Simulation summary

At the r2SCAN level, Mg$_2$GeO$_4$ (magnesium orthogermanate) (space group P$\bar{3}$m1) (ε$_{biax}$ = +0.5% in the (0001) plane) shows a theoretical E$_g$ (direct) of 4.009 eV. Measurements on Mg2GeO4 (spinel, Fd-3m) find an optical gap of 5.1 eV (film, spectroscopic ellipsometry). According to r2SCAN, BaCaCd4Sb4 (space group P2/m) (+1.5% uniaxial strain along [010]) has a theoretical E$_g$ (direct) of 0.251 eV. According to HSEsol, CsGeI$_2$Br (space group Pmmm) (at a pressure of 0.5 GPa) has a theoretical E$_g$ (direct) of 2.343 eV. According to GFN1-xTB (tight binding), ZrSe$_3$ (zirconium triselenide) (space group P2$_1$/m) (ε = +2% along [010], all other strain components zero) (remark: doubtful: the gap is so narrow that the bands may be crossed or inverted) has a theoretical E$_g$ (direct) of 0.503 eV. According to PBE+D3(BJ), ordered MoSe$_{1.5}$Te$_{0.5}$ (space group P3m1) (ε$_{biax}$ = -0.5% in the (0001) plane) has a theoretical E$_g$ (direct) of 1.173 eV. As measured, MoSe1.5Te0.5 (alloy, P63/mmc) has an optical gap of 1.42 eV (1 layer, photoluminescence peak). At the HSE06@PBE level, ZnTe (zinc telluride) (ε$_{biax}$ = +1% in the (001) plane) shows a theoretical E$_g$ (direct) of 1.799 eV. When unstrained ZnTe (F-43m) is measured, the band gap is 2.26 eV (298 K). At the LDA level, TiF$_2$Cl$_2$ (space group Cmmm) (ε$_{biax}$ = +1% in the (010) plane) shows a theoretical E$_g$ (direct) of 1.237 eV. According to PBEsol, BaSb$_2$O$_6$ (barium antimonate) (space group P$\bar{3}$1m) (+1.6% biaxial (0001) strain at constant perpendicular cell length) has a theoretical E$_g$ (direct) of 2.840 eV. According to HSE06, CsBr (cesium bromide) (space group Fm$\bar{3}$m) (with the lattice vectors of CsCl) has a theoretical E$_g$ (direct) of 5.718 eV. Experiment gives unstrained CsBr (CsCl type, Pm-3m) a band gap of 7.3 eV (mostly low-temperature values). At the PBEsol0 level, Au$_2$AgLa$_3$O$_6$ (space group C2/m) shows a theoretical E$_g$ (direct) of 4.553 eV. According to r2SCAN+rVV10, W3MoS2Se6 (space group P3m1) (+2.4% uniaxial strain along [11-20]) has a theoretical E$_g$ (direct) of 1.215 eV. According to LAK, ordered HfSnS$_{3.5}$Te$_{0.5}$ (space group Cm) has a theoretical E$_g$ (direct) of 0.388 eV. At the LDA (VWN) level, La$_2$MgO$_4$ (space group I4/mmm) (+1.6% biaxial (001) strain at constant perpendicular cell length) shows a theoretical E$_g$ (direct) of 2.556 eV. According to GW (G0W0 from PBE), wurtzite indium(III) phosphide (at a pressure of 1 GPa) has a theoretical E$_g$ (direct) of 1.171 eV. Experimentally, InP (P63mc) has a band gap of 1.42 eV (nanostructure, 300 K, photoluminescence). At the GW (G0W0 from PBE) level, NaCl-type strontium selenide shows a theoretical E$_g$ (direct) of 4.140 eV. Measurements on it find a smallest direct gap of 4.47 eV (NaCl type, single crystal, 2 K, direct gap at X point). According to revPBE+D3(BJ), Al$_2$GaN$_3$ (space group P6$_3$mc) (shear strain of +5.4% between the [1$\bar{1}$00] and [0001] directions) has a theoretical E$_g$ (direct) of 2.945 eV. Experimentally, Al2GaN3 (alloy, P63mc) has a band gap of 4.87 eV (film, optical transmittance and reflectance). According to r2SCAN0, Sn$_2$GeSe$_6$ (space group P$\bar{3}$1m) (ε$_{biax}$ = +2.4% in the (0001) plane) has a theoretical E$_g$ (direct) of 2.006 eV. At the PBE level, pre-perovskite PTO shows a theoretical E$_g$ (direct) of 2.264 eV. According to GLLB-SC, a two-dimensional structure of ordered SiAs$_{0.5}$P$_{0.5}$ (biaxial in-plane strain ε = +2%) has a theoretical E$_g$ (direct) of 2.881 eV. At the GW (G0W0 from PBE) level, h-boron nitride (uniaxially strained by -2% along [11$\bar{2}$0]) shows a theoretical E$_g$ (direct) of 5.223 eV. Measurements on BN (hexagonal (h-BN), P63/mmc) find a smallest direct gap of 6.45 eV (film, doped, 300 K, photocurrent excitation spectroscopy). At the mBJ level, K6ZnSe4 (space group No. 186) (P = 1 GPa) shows a theoretical E$_g$ (direct) of 4.021 eV. According to GLLB-SC, Ga2AlN3 (space group Imm2) has a theoretical E$_g$ (direct) of 3.747 eV. Experiment gives Ga2AlN3 (alloy, P63mc) a band gap of 4.09 eV (film, photoluminescence peak). At the r2SCAN+D4 level, colquiriite lithium calcium aluminum fluoride shows a theoretical E$_g$ (direct) of 8.504 eV. In experiments on it, the band gap is 12.65 eV (single crystal, synchrotron VUV reflection and luminescence excitation spectra). At the HSE06 level, Bi$_2$Mg$_2$Sr (space group P$\bar{3}$m1) shows a theoretical E$_g$ (direct) of 1.046 eV.